Calculated properties

crystal & symmetry & theory & result & experiment \\
\hline
Hg11Ga4P4Cl16 & C2/m & r2SCAN+rVV10 & volume 28.7 Å³ per atom & volume 29.07 Å³/atom (293 K, diffraction) \\
MgB12C2 & C2/c & r²SCAN & shear modulus 205 GPa; Young's modulus 477 GPa; Poisson ratio 0.16; density 2.67 g/cm³; hydrostatic bulk modulus 236 GPa; universal anisotropy index 0.31 & - \\
Ag$_{3}$PO$_{4}$ & Pmn2$_{1}$, #31 & r²SCAN & energy of formation -1.21 eV per atom & Ag3PO4 (P-43n): formation enthalpy -1005 kJ/mol (298 K) \\
HgIn2NpCl6 & R3 & r2SCAN+U & nearest neighbours (Np–Cl) 2.62 Å; nearest neighbours (In–Cl) 3.06 Å; nearest neighbours (Hg–In) 3.47 Å & - \\
PtCu2Au3 & C2/m & r²SCAN & reflectance (450 nm) 54 %; reflectance (550 nm) 60 %; reflectance (633 nm) 65 %; reflectance (650 nm) 66 % & - \\
ZrRb$_{2}$H$_{6}$ & Ama2, #40 & r²SCAN & electron density of states mass 1.6 m_e; effective density of conduction states at 300 K 5.3e+19 per cm³; distance to the next conduction band 0.05 eV; hole mass 1.7 m_e; hole density of states mass 1.8 m_e; effective density of valence states at 300 K 6e+19 per cm³ & - \\
La$_{2}$O$_{2}$S & P6$_{3}$/mmc, #194 & r2SCAN shifted to the HSE06 gap & refractive index at long wavelengths 2.16; electronic permittivity 4.65; refractive index at 589 nm 2.22; birefringence at long wavelengths 0.032; birefringence at 589 nm 0.035; Abbe number 26 & La2O2S (P-3m1): electronic permittivity 4.67; La2O2S (hexagonal, P-3m1): refractive index 2.2 (single crystal) \\
MnNaK$_{2}$O$_{4}$ & Fddd, #70 & r2SCAN+U & gap slope with pressure 3.9 meV/GPa; computed gap slope with log volume -0.17 eV; computed least direct gap slope with log volume -0.17 eV; log moment slope with log volume 0.09; hydrostatic bulk modulus 43.4 GPa & - \\
K$_{2}$HBr & Pnma, #62 & r2SCAN+rVV10 shifted to the HSE06 gap & refractive index at long wavelengths 1.60; electronic permittivity 2.54; refractive index at 589 nm 1.62; birefringence at long wavelengths 0.007; birefringence at 589 nm 0.009; Abbe number 29 & - \\
IrY$_{6}$O$_{12}$ & R$\bar{3}$, #148 & GW (G0W0 from r2SCAN) & computed band gap 2.15 eV & - \\
Ca2PtZn & Amm2 & r²SCAN & absorption of a small sphere in water (400 to 700 nm) 28 μm²/μm³; absorption of a small sphere in water (700 to 1350 nm) 7.8 μm²/μm³ & - \\
C$_{24}$H$_{28}$LiN$_{8}$S$_{4}$Sm & I$\bar{4}$, #82 & r2SCAN+rVV10 & electron mass (in the ab plane) 3.6 m_e & - \\